Simulation summary

rhombohedral Ir3 Li4 O8 Ta1 (#166), constrained to the Li4TaCo3O8 lattice by vdW-DF2 => calculated electronic band gap 0.0 eV
hexagonal Cu2 Ga1 In1 Pd2 (#187) by DFT-PBE => calculated electronic band gap 0.0 eV
rhombohedral Al2 Ga1 In1 Se6 (#146), [11-20] axis strained uniaxially by +2% by r²SCAN+D3(BJ) => calculated electronic band gap 0.7 eV
1T-SnSe2 (P-3m1) by GW (G0W0@PBE) => calculated electronic band gap 0.8 eV; vs experimental value: band gap = 1.0 eV (CdI2 type (C6), indirect)
cubic Ru1 Se2 (#205) by hybrid DFT (HSE06) => calculated electronic band gap 1.1 eV; vs experimental value: band gap = 0.76 eV (single crystal, optical absorption)
cubic LaFeO3 (#221) by LAK => calculated electronic band gap 0.0 eV
trigonal Cd2 Sb2 Sr1 (#164) by LAK => calculated electronic band gap 0.5 eV
orthorhombic Bi1 O6 Pb2 Ta1 (#38), (001)-plane biaxial strain: -1.5% by HSE06@PBE => calculated electronic band gap 2.3 eV
Sc5In2N7 (I4/mmm), at 9 GPa by r²SCAN+rVV10 => calculated electronic band gap 0.5 eV
monoclinic Mg1 O4 Zn3 (#6), P = 6 GPa by HSE06@PBE => calculated electronic band gap 3.1 eV; vs experimental value: Mg0.25Zn0.75O (alloy, wurtzite, P63mc): band gap = 3.8 eV (film, 300 K, optical absorption)
hexagonal Bi1 Hg1 O2 (#194), P = 3 GPa by BLYP => calculated electronic band gap 0.0 eV
rhombohedral As2 B5 P3 (#160), (0001)-plane biaxial strain: +3% by DFT-PBEsol => calculated electronic band gap 0.9 eV